Calculated properties

Calculations on WMoS3Se [Cm] (+1.5% biaxial strain in the (100) plane, other dimensions held) with r²SCAN+rVV10 (remark: doubtful) yield an electron band mass of 0.55 mₑ. With PBEsol, we obtain for L12 Fe3Ni (ε_[001] = -1%, uniaxial) a mean atomic volume of 10.5 Å³/atom. Calculations on A15 vanadium-gallium with PBE yield an electronic DOS in a window of about ±0.2 eV centered on the Fermi energy of 1.814 states/eV per atom. With mBJ, we obtain for ScAlO3 (scandium aluminate) [Cm] (remark: doubtful) a directionally averaged hole effective mass (harmonic mean) of 2.277 mₑ. With LDA, we obtain for CuScCl2Br2 [Cm] (remark: doubtful) an electron band mass of 1.09 mₑ. Calculations on GeBi2S2Te2 [I-4m2] (at 2 GPa) with PBE yield a dilatation ΔV/V of -4.019 %. With r²SCAN+rVV10, we obtain for Ge2SbBiS5 [P3m1] (remark: doubtful) a directionally averaged hole effective mass (harmonic mean) of 0.323 mₑ. Calculations on cubic double perovskite BYNO (+1.5% (001) biaxial strain) with PBE yield a strain energy per atom of 5.886 meV per atom and a mean in-plane stress (negative in compression) of 4.125 GPa. With PBEsol, we obtain for SnZrO3 [Pm-3m] a directionally averaged hole effective mass (harmonic mean) of 0.378 mₑ, a Hill-averaged shear modulus GH of 77.31 GPa, an aggregate Young's modulus Y (VRH) of 201.6 GPa, a C11 of 328.7 GPa and a C12 of 92.06 GPa. Experimentally, unstrained BaZnF4 (Cmc21) has a volume of 14.87 Å³/atom (200 K, diffraction). Calculations on BaZnF4 [Cmc21] (+0.5% uniaxial strain along [100]) with r2SCAN yield a mean atomic volume of 14.8 Å³/atom. Calculations on a two-dimensional crystal of Sn4S5Te2Se (under an in-plane biaxial strain of +1%) with vdW-DF-cx yield a workfunction of 5.31 eV. With PBE, we obtain for YAuAl [F-43m] a heat of formation of -0.61 eV/atom.